{"compound": "hexagonal YCu", "space_group": "P63/mmc, no. 194", "method": "MACE-MPA-0 (machine-learned potential)", "formation energy per atom [eV per atom]": -0.1, "measured": "YCu (Pm-3m): formation enthalpy = -39 kJ/mol"}
{"compound": "alpha-Ga2O3", "space_group": "R-3c, no. 167", "system": "(10-10) biaxial strain, ε = +3%", "method": "r²SCAN", "c-axis length [Å]": 13.88, "ρ [g/cm3]": 6.175, "average nearest-neighbour interatomic distance [Å]": 1.937, "shortest center-to-vertex distance in the Ga coordination polyhedron [Å]": 1.934, "distance from Ga to its farthest first-shell neighbor [Å]": 2.142, "εzz (z normal to the (10-10) plane) [%]": -2.192, "measured": "unstrained Ga2O3 (α (corundum), R-3c): a = 4.982, c = 13.433 Å; unstrained Ga2O3 (α, R-3c): density = 6.4 g/cm³"}
{"compound": "orthorhombic TiPdIn", "space_group": "Cmcm, no. 63", "method": "MACE-MPA-0 (machine-learned potential)", "incompressibility [GPa]": 95}
{"compound": "trigonal Si2GeSn", "space_group": "P3m1, no. 156", "system": "at 0.5 gigapascals", "method": "optB88-vdW", "V/N [A^3/atom]": 24}
{"compound": "tetragonal Sc2SiSe", "space_group": "P4/mmm, no. 123", "method": "GGA-PBEsol", "V/N [A^3/atom]": 20}
{"compound": "cubic CdPdNiIn", "space_group": "F-43m, no. 216", "method": "r²SCAN", "total EPC strength λ": 0.360, "electron mean free path (EMFP) at 300 K [nm]": 12.67}
{"compound": "tetragonal ScGaAlN3", "space_group": "I4mm, no. 107", "system": "at 2.5 gigapascals", "method": "GGA-PBEsol", "minimum optical phonon frequency ω_min at the Γ point (imaginary modes negative) [cm⁻¹]": 144.2, "lattice thermal conductivity (κxx + κyy + κzz)/3 at 300 K [W/(m·K)]": 6.866, "κ_lat ⊥ c at 300 K [W/(m·K)]": 7.901, "lattice contribution to the c-axis thermal conductivity at 300 K [W/(m·K)]": 4.796, "isotropic average of the lattice thermal conductivity tensor at 300 K in the absence of isotopic disorder [W/(m·K)]": 6.878}
{"compound": "orthorhombic ZrRuAl", "space_group": "Cmcm, no. 63", "method": "r²SCAN", "ρ(300 K) [micro-ohm cm]": 27}
{"compound": "orthorhombic Ta2PdSi2", "space_group": "Immm, no. 71", "method": "PET-OMAD-S (machine-learned potential)", "formation energy per atom [eV per atom]": -0.6}
{"compound": "orthorhombic CGe3Si6", "space_group": "Imm2, no. 44", "method": "GGA-PBEsol", "Hill shear modulus [GPa]": 61.00, "Young's modulus (Voigt–Reuss–Hill average) [GPa]": 150.9, "Poisson's ratio (Voigt–Reuss–Hill average)": 0.237, "estimated Vickers hardness (empirical correlation) [GPa]": 9.211, "longitudinal wave velocity of the polycrystalline aggregate [km/s]": 7.080, "transverse sound velocity vt of the polycrystalline aggregate [km/s]": 4.159}
{"compound": "Sc3Ir3Rh3Al2Ga", "space_group": "Imm2", "method": "r²SCAN", "V/N [A^3/atom]": 15}
{"compound": "monoclinic Ag3Al2GaO6", "space_group": "C2/m, no. 12", "method": "GGA-PBEsol", "mean electronic dielectric constant ε∞": 6.116, "static refractive index n(0) averaged over directions": 2.473}